| Formula | Space group | System | Method | Remark | Result | measured |
|---|---|---|---|---|---|---|
| WMo2S3Se3 | - | 2D sheet | DFT (PBEsol) | doubtful | electron affinity 4.34 eV | - |
| TaBiTe4 | Pmn2_1, #31 | - | DFT (PBEsol) | - | lattice constant a 3.842 Å; lattice constant b 7.470 Å; lattice constant c 12.85 Å; density 8.110 g/cm³; mean distance to the nearest neighbour 2.811 Å; shortest distance between two atoms 2.690 Å | - |
| Pt2PBr | R3m | - | PET-OMAD-S (machine-learned potential) | doubtful: it includes the strain energy of another functional's geometry | formation energy -0.22 eV per atom | - |
| tetragonal ZrO2 | - | copper at the zirconium position, 1 in 8 | DFT (PBEsol) | - | net spin moment of the cell 1 μB; largest spin moment on one atom 0.323 μB | - |
| Sr6SiGeO2 | Imm2 | N substituting for O, 25% N | DFT (PBEsol) | - | lattice constant a 7.109 Å; lattice constant b 9.993 Å; lattice constant c 7.140 Å; mean distance from the doped site to its 6 nearest neighbours 2.509 Å; change in volume per atom 1.198 % | - |
| Al2Ni | I4/mmm, #139 | germanium at the aluminum position, 1 in 18 | DFT (PBEsol) | - | density of states within about 0.4 eV of the Fermi level 0.292 states/eV per atom | - |
| Sb2Te3 | Pnma, #62 | 2D sheet, 2 layers | r²SCAN+D3(BJ) | - | ionization energy 4.70 eV | - |
| AlScO3 | R3c, #161 | - | DFT (PBE) | - | theoretical band gap 4.73 eV | - |
| ScInN2 | R-3m | (11-20) surface, 8.2 Å film | DFT (PBE) | - | mean distance to the nearest neighbour 2.189 Å; distance between the film's outermost nuclei 6.552 Å; shortest distance between two atoms 2.081 Å | - |
| hexagonal close-packed Ru (10-10) | - | 4.7 Å film | DFT (PBE) | doubtful: it includes the strain energy of another functional's geometry | surface energy 2.81 J/m² | - |
| IrTiO4 | Cmmm, #65 | - | MACE-MPA-0 (machine-learned potential) | - | volume 11.1 Å³ per atom | - |
| Si2GeN4 | P2_1/m, #11 | neutral silicon-site vacancy (site 2 of 2), 42-atom cell, from the pure elements | PBE+D3(BJ) | doubtful: it includes the strain energy of another functional's geometry | formation energy 11.69 eV | - |
| Ga3InGeO8 | P1, #1 | neutral native oxygen interstitial, 26-atom cell | PBE+D3(BJ) | - | theoretical widest gap near the Fermi level 1.539 eV; theoretical gap between filled and empty levels 1.539 eV | - |
| Cd6TeSSe4 | Cm, #8 | - | HSE06@PBE | - | theoretical band gap 1.17 eV | - |
| AlSb | Cmcm, #63 | - | DFT (PBEsol) | - | volume 22.9 Å³ per atom | AlSb (F-43m): volume = 28.86 Å³/atom (diffraction) |
| Li4AgCuBi2 | R3m | - | PET-OMat-S (machine-learned potential) | - | shear modulus (Hill average) 14.51 GPa; Young's modulus (Hill average) 38.99 GPa; elastic constant C11 75.45 GPa; elastic constant C12 29.20 GPa; elastic constant C13 18.83 GPa; elastic constant C33 88.92 GPa | - |
| AlGa3N4 | Cm, #8 | neutral interstitial hydrogen, 32-atom cell, from the pure elements | DFT (PBEsol) | - | formation energy 2.93 eV | - |
| Ta2MgO6 (001) | P4_2/mnm, #136 | 18.4 Å film | DFT (PBEsol) | - | electron affinity 4.81 eV | - |
| TiZrP2Cl2 | - | bismuth at the titanium position in a sheet, 1 in 6 | HSEsol | doubtful | electron affinity 5.40 eV | - |
| VTiHf2O8 | P2/m, #10 | - | DFT (PBE) | - | theoretical widest gap near the Fermi level 1.036 eV; theoretical gap between filled and empty levels 0.023 eV | - |
| C49 HfSi2 (100) | - | 9.1 Å film | rev-vdW-DF2 | - | work function 4.76 eV | HfSi2 (Cmcm): work function = 4.51 eV (298 K) |
| NiLiO2 (100) | C2/m, #12 | 9.5 Å film | DFT-LDA | doubtful: it includes the strain energy of another functional's geometry | surface energy 1.65 J/m² | - |
| Ti2CN (110) | P4/mmm, #123 | 4.2 Å film | DFT (PBE) | - | density of states within about 0.2 eV of the Fermi level 0.359 states/eV per atom | - |
| BeLiAs (001) | P4/nmm, #129 | 6.1 Å film | PBEsol+D3(BJ) | - | surface energy 0.73 J/m² | - |